Calculations on SnGeC2Si8 (Cm) with PET-OMat-S (machine-learned potential) yield an E_form of 0.31 eV/atom.

With SCAN, we obtain for the (11-20) ordered MgTe0.25Se0.75 surface (R3m) (4.3 Å thick film) an ionization energy of 6.41 eV.

With r2SCAN+rVV10, we obtain for the (010) CoP2 surface (P21/c) (11.1 Å thick film) an electron affinity χ of 5.16 eV.

With PET-MAD-S 1.6 (machine-learned potential), we obtain for BaHCl (P4/nmm) an average volume per atom of 23.2 Å³/atom. When it is measured, the volume is 23.29 Å³/atom (diffraction).

With SCAN, we obtain for the (11-20) NiAs-type AlAs surface (P63/mmc) (9.4 Å thick film) an electron work function of 5.22 eV.

Calculations on ordered Cs0.5Rb0.5O (Imm2) with r²SCAN yield an E_form of -1.13 eV/atom.

Calculations on Lu2VAsS8 (I-4m2) with GGA-PBE (remark: doubtful: it includes the strain energy of another functional's geometry) yield an E_form of -0.95 eV/atom.

Calculations on the (010) Mg2ZnO3 surface (Immm) (6.4 Å thick film) with GGA-PBE yield an ionization energy of 5.04 eV.

With MEAM (force field), we obtain for the (111) surface of MnCo3 (Pm-3m) (3.9 Å film) a surface energy σ of 1.72 J/m^2.

Calculations on W3MoSe6Te2 (Pm) with PBE+D3(BJ) yield a mh* (harmonic average over directions) of 1.028 m0.

With GGA-PBEsol, we obtain for the (0001) TaSi surface (P63/mmc) (9.8 Å thick film) an electron work function of 4.64 eV.

Calculations on LaY7O8H8 (P4mm) with LDA (remark: doubtful: it includes the strain energy of another functional's geometry) yield an alloy formation enthalpy from the P4/nmm parent compounds LaOH and YOH of 10.45 meV per atom.

Calculations on the (001) surface of HfTiO4 (P2/c) (10.1 Å film) with r²SCAN yield an electron affinity χ of 3.66 eV.

With HSE03, we obtain for ZrGeSi4O12 (C222) (remark: doubtful: it includes the strain energy of another functional's geometry) an alloy formation enthalpy from the C222 parent compounds ZrSi2O6 and GeSi2O6 of 8.785 meV per atom.

With HSE06@PBE, we obtain for MgCdZnS2O (Cmc21) a theoretical band gap of 2.06 eV.

Calculations on a neutral vacancy on the Cd sublattice (V_Cd) in ordered Zn0.5Cd0.5Se (R3m) (simulation box of 28 atoms) with GGA-PBE (remark: doubtful) yield a net magnetic moment of the simulation cell (spin only) of 0.001 μB.